Simulation summary

Calculations on a nanosheet of NbTi$_{2}$Te$_{6}$ (space group C2/m) (layer number N = 1) with DFT (LDA) yield a work function of 4.90 eV.
Calculations on BaAgBiTe$_{3}$ (space group P2$_{1}$/m) with HLE16 (remark: doubtful) yield a hole mass (harmonic mean over directions) of 1.074 m_e.
With DFT-r2SCAN, we obtain for Hf$_{3}$Nb$_{6}$Al$_{5}$Hg (space group Cmmm) (near pair) a shortest distance between the two Hg atoms of 2.699 Å.
Calculations on the (11$\bar{2}$0) surface of ZrTiNi$_{2}$Ge$_{2}$ (space group R3m) (slab thickness = 4.0 Å) with DFT-r2SCAN yield a surface energy of 2.12 J/m2.
With DFT-r2SCAN, we obtain for Sb replacing P (SbP) in a sheet of YPSe$_{4}$ (sublattice concentration 1/6) an electron affinity of 4.62 eV.
Calculations on the (100) surface of CuMoO4-III (space group P-1) (13.9 Å film) with DFT-PBEsol (remark: not the ground state) yield a density of states within about 0.2 eV of the Fermi level of 0.302 states/eV per atom, a spin polarisation near the Fermi level of -36.44 % and a largest spin moment on one atom of 0.445 μB.
Calculations on Al replacing Ga (AlGa) in LaY$_{3}$Ga$_{4}$ (space group P4/mmm) (sublattice concentration 1/16) with DFT-HSE06 yield a substitution energy of 0.40 eV.
With DFT-r2SCAN, we obtain for a neutral Pd vacancy (site 2 of 3) in Pd2O3 (space group Cmmm) (30-atom cell) a mean outward shift of the defect site's first shell of neighbours of 0.008 Å and a largest shift of a host atom of 0.079 Å.
Calculations on HfTiVSi2Ge (space group Pmmn) with DFT (LDA) (remark: doubtful: it includes the strain energy of another functional's geometry) yield an energy of mixing from Ti2VSi2Ge and Hf2VSi2Ge in the Cmmm structure of 9.431 meV/atom.
With DFT-HSE06, we obtain for Cd substituting for Al in Pt2Al (space group Pnma) (1 in 8) a density of states within about 0.4 eV of the Fermi level of 0.285 states/eV per atom.
Calculations on the (100) surface of Fe$_{3}$Pt (space group I4/mmm) (slab thickness = 7.3 Å) with HISS (remark: doubtful: it includes the strain energy of another functional's geometry) yield a surface energy of 1.66 J/m2.
With rev-vdW-DF2, we obtain for VCl$_{3}$ (vanadium trichloride) (space group R$\bar{3}$) a formation energy of -1.41 eV/atom. In experiments on it, the formation enthalpy is -580.8 kJ/mol (298 K, standard value quoted from the CRC Handbook).
Calculations on iron(II) molybdate (space group F-43m) with mBEEF yield a density of states within about 0.4 eV of the Fermi level of 0.356 states/eV per atom, a spin polarisation near the Fermi level of -100 % and a largest spin moment on one atom of 3.680 μB.
With DFT-r2SCAN, we obtain for the (11$\bar{2}$0) surface of BaV$_{2}$F$_{6}$ (space group P$\bar{3}$1m) (slab thickness = 8.3 Å) (remark: not the ground state) a largest spin moment on one atom of 2.425 μB.
With HSEsol+SOC, we obtain for a (100)-cut slab of CaAu$_{2}$GaAl (t ≈ 8 Å, outermost Al atoms replaced with In) a calculated band gap of 0.00 eV.
With rSCAN, we obtain for Cs2RbScF6 (space group Fm-3m) (remark: doubtful: it includes the strain energy of another functional's geometry) a formation energy of -3.57 eV/atom.
Calculations on the (100) surface of RuCoNi (space group I4mm) (slab thickness = 10.2 Å) with HSE03 yield a work function of 4.24 eV.
Calculations on a neutral B-site vacancy (VB) in NaSrBO$_{3}$ (sodium strontium orthoborate) (space group P2$_{1}$/c) (48 atoms per supercell) with DFT-r2SCAN yield a mean outward shift of the defect site's first shell of neighbours of -0.081 Å and a largest shift of a host atom of 0.229 Å.
Calculations on the (010) surface of Mg$_{2}$ZrO$_{4}$ (space group C2/m) (slab thickness = 6.6 Å) with HISS+SOC yield a calculated band gap of 5.21 eV.
With DFT-r2SCAN, we obtain for Se substituting for S (site 1 of 3) in AgCu2PS4 (space group Pmn21) (1 in 16) a calculated widest gap near the Fermi level of 1.425 eV and a calculated gap between filled and empty levels of 1.425 eV.
With DFT-PBEsol, we obtain for the (010) surface of YWB$_{4}$ (space group Pbam) (slab thickness = 17.4 Å) a surface energy of 2.83 J/m2.
Calculations on TaNb$_{8}$ (space group I4/mmm) with SevenNet-l3i5 (machine-learned potential) yield an elastic constant C11 of 229.9 GPa, an elastic constant C12 of 153.3 GPa, an elastic constant C13 of 153.4 GPa, an elastic constant C33 of 228.3 GPa and an elastic constant C44 of -1.43 GPa.
With HISS, we obtain for the (010) surface of YHOS (space group P2$_{1}$/m) (slab thickness = 9.7 Å) an ionization energy of 5.88 eV.
With DFT-r2SCAN, we obtain for V substituting for Ag in AgAlTe2 (space group I-42d) (1 in 8) a calculated gap between filled and empty levels of 0.276 eV.